Computed values

Crystal  Symmetry  System  Method  Remark  Result  observed
tetragonal YSi3  I4/mmm  Hf-for-Y substitution (Hf_Y) (site 1 of 2), doped with 12.5% hafnium  OFR2  -  density of states within about 0.4 eV of the Fermi energy 0.371 states/eV per atom  -
tetragonal sodium zinc arsenate  I-4  (100) face, 12.8-Å-thick slab  HSE06 hybrid DFT  -  conduction band minimum below the vacuum level 3.7 eV  -
Rh2Cu5  C2/c  (110) surface, 8.3 Å film  PET-OMat-S (machine-learned potential)  -  surface energy per unit area 1.9 J m⁻²  -
monoclinic HfTaSe2Te2  P2/m  sheet, 2-layer stack  HSE06+D3(BJ)  -  theoretical bandgap energy 0.0 eV  -
tetragonal Cs3FeBr5  I4/mcm  -  r2SCAN meta-GGA  -  maximum site-projected spin moment 3.509 μ_B  -
hexagonal calcium ruthenium trioxide  P6322  -  HSEsol  -  average volume per atom 13 Å³/atom  CaRuO3 (Pnma): volume 11.29 Å³/atom (diffraction)
rhombohedral Pb3Sc4O9  R-3m  -  AM05  -  theoretical bandgap energy 2.2 eV  -
TiCu2F8  P-3m1  -  HSE06 hybrid DFT  -  maximum site-projected spin moment 0.875 μ_B  -
monoclinic PtPdZn4  C2/m  (100) face, 12.2-Å-thick slab  HSE06 hybrid DFT  -  theoretical bandgap energy 0.0 eV  -
Ti5MoN6  I4/mmm  -  r2SCAN meta-GGA  -  density of states within about 0.4 eV of the Fermi energy 0.728 states/eV per atom; ΔE_mix vs. Pm-3m MoN and Pm-3m TiN -16.56 meV atom⁻¹  -
monoclinic MoSi3C4  Cm  (010) face, 6.1-Å-thick slab  GGA-PBEsol  -  theoretical bandgap energy 0.0 eV  -
tetragonal V5MnFe4  P4/mmm  -  GGA-PBEsol  -  single-crystal elastic constant C13 199.3 GPa; single-crystal elastic constant C33 319.4 GPa; single-crystal elastic constant C44 81.48 GPa; maximum site-projected spin moment 0.952 μ_B; VRH Poisson's ratio 0.358; isotropic aggregate VP 6.655 km s⁻¹  -
monoclinic AgPb2ClBr4  C2/m  (100) face, 17.8-Å-thick slab  GGA-PBEsol  -  surface energy per unit area 0.3 J m⁻²  -
tetragonal TaPd9Ga2  P4/mmm  neutral Pd on the Ta site (Pd_Ta), 48 atoms per supercell  r2SCAN+SOC  doubtful: the cells may differ in a second way, such as a distortion that only some of them made, so their differences needn't come from the stated change  density of states within about 0.4 eV of the Fermi energy 0.572 states/eV per atom  -
trigonal In8P5As3  P3m1  neutral In vacancy (V_In) (site 2 of 8), 48 atoms per supercell  r2SCAN meta-GGA  doubtful  M_tot per cell 1.099 μ_B  -
Co2ZnGe  P4/mmm  -  r2SCAN meta-GGA  -  average volume per atom 11 Å³/atom  -